Computed values

We ran DFT (r2SCAN) on Ta48Ge15Sb (P1) and found that its net spin moment is 0.00 μB per atom. When the (0001) surface of La7YO12 (P3m1) is calculated with DFT (r2SCAN), the E_surf is 0.82 J/m^2. When GeSiB5 (P21/c) is calculated with DFT (r2SCAN), the computed E_g^dir is 1.69 eV. We ran DFT (r2SCAN) on KHf2S4 (Pmmn) and found that its net spin moment is 0.00 μB per atom. We ran DFT (r2SCAN) on Sr6Nb7O21 (R-3) and found that its net spin moment is 0.00 μB per atom. We ran r2SCAN+rVV10 on germanium ditelluride (I-42d) and found that its net spin moment is 0.00 μB per atom. When Ca3Fe2Te2O12 (I41/acd) is calculated with hybrid DFT (HSE06), the computed E_g is 3.94 eV. We ran r2SCAN+rVV10 on YSi (Fm-3m) and found that its E_f is -0.52 eV/atom. As measured, YSi (Cmcm) has a formation enthalpy of -135 kJ/mol (298 K). We ran hybrid DFT (HSE06) on ordered In0.5Al0.5P (I-42d) and found that its volume per atom is 22.9 Å³ per atom. We ran DFT (r2SCAN) on D022 vanadium trialuminide (I4/mmm) and found that its E_f is -0.34 eV/atom. Measurements on it find a formation enthalpy of -111 kJ/mol (at 298 K, by calorimetry). We ran DFT (r2SCAN) on a (0001)-oriented surface of Ti6NbV7S26 (P-3) and found that its E_surf is 0.22 J/m^2. We ran DFT (r2SCAN) on Cs6Cu3MnTa2Se4S8 (Fddd) and found that its K_0 is 18 GPa. We ran DFT (r2SCAN) on strontium orthoborate (R-3c) and found that its shear elastic modulus is 20.2 GPa and its Young's modulus is 55.9 GPa. We ran r2SCAN+rVV10 on LiInTe (R-3m) and found that its mass per unit volume is 5.05 g/cm^3 and its cohesive energy per atom is 2.94 eV/atom. We ran TASK on ScGeTe3 (R-3) and found that its TASK-calculated energy separation between the lowest direct gap and the fundamental gap is 0.43 eV. We ran DFT (r2SCAN) on Ti4Nb2CdB10S2 (P-6m2) and found that its volume per atom is 11.0 Å³ per atom.